1. cesium tin arsenide (CsSn4As3) (#123): DFT-PBE volume 34.2 Å³ per atom
2. ZnPtSe2 (P-3m1): MACE-MPA-0 (machine-learned potential) volume 19.8 Å³ per atom
3. FePt2Ni intermetallic (#123), under uniaxial strain of -2.4% in the [001] direction: MACE-MPA-0 (machine-learned potential) volume 13.7 Å³ per atom
4. Co2Ni3Cu2 intermetallic (#8), under uniaxial strain of -0.8% in the [001] direction: DFT-PBEsol volume 10.6 Å³ per atom
5. CdZnO2 (P3m1): revPBE+D3 volume 14.7 Å³ per atom
6. Ta2CrN3 (P-6m2), at 4 GPa: DFT-r2SCAN (remark: doubtful) volume 9.9 Å³ per atom
7. VCuBr2F (#10), at a pressure of 5 GPa: DFT (LDA) volume 17.4 Å³ per atom
8. Al3PAs2 (#44), under uniaxial strain of -2% in the [010] direction: PET-OMAD-S (machine-learned potential) volume 21.8 Å³ per atom
9. Hf2ZrAl intermetallic (#25): DFT-PBEsol volume 20.3 Å³ per atom
10. aluminum tin oxide (Al2SnO5) (#63), (001) biaxial strain, ε = +1.6%: rigid-ion Morse (force field) volume 11.0 Å³ per atom
11. strontium titanium tin oxide (Sr2TiSnO6) (#225): rigid-ion Morse (force field) volume 12.7 Å³ per atom
12. InScPI (P4mm), at 3 GPa: rev-vdW-DF2 volume 23.5 Å³ per atom
13. strontium lead titanium oxide (SrPbTi2O6) (#123), (001) biaxial strain, ε = -2%: DFT-PBEsol volume 11.7 Å³ per atom
14. infinite-layer CaCuO2, (100) biaxial strain, ε = -3%: DFT-PBEsol volume 11.1 Å³ per atom
15. LiI (P63mc): rSCAN volume 33.3 Å³ per atom; vs observed: LiI (Fm-3m): volume 27.00 Å³/atom (diffraction)
16. B2 MnV: MACE-MPA-0 (machine-learned potential) volume 11.9 Å³ per atom; vs observed: volume 12.19 Å³/atom (diffraction)